{"compound": "Nd2C2S(101)", "space_group": "C2/c", "method": "DFT-r2SCAN", "electron work function [eV]": 2.60}
{"compound": "Ta5Ga3", "space_group": "I4/mcm", "method": "DFT-r2SCAN", "E_form [eV per atom]": -0.33, "expt.": "formation enthalpy = -226.4 kJ/mol (powder, direct synthesis calorimetry at 1373 K)"}
{"compound": "Ba4Bi2I", "space_group": "I-42d", "method": "r2SCAN+rVV10", "E_form [eV per atom]": -1.32}
{"compound": "La3SiTe2", "space_group": "Fddd", "method": "r2SCAN+rVV10", "modulus of rigidity [GPa]": 33, "elastic modulus [GPa]": 84}
{"compound": "Ba2Ag2HfSe5", "space_group": "C2/m", "method": "r2SCAN+rVV10", "density ρ [g/cm³]": 6.71, "decomposition energy (negative if stable) [meV/atom]": 30, "cohesive energy (E_coh) [eV per atom]": 4.56}
{"compound": "Hg7In", "space_group": "Fm-3m", "method": "DFT-r2SCAN", "E_form [eV per atom]": 0.00}
{"compound": "Sr3Ta2O8", "space_group": "R-3m", "method": "r2SCANh", "E_form [eV per atom]": -3.22}
{"compound": "Gd3BiO3(10-2)", "space_group": "C2/m", "method": "DFT-r2SCAN", "surface energy per unit area [J m⁻²]": 0.76}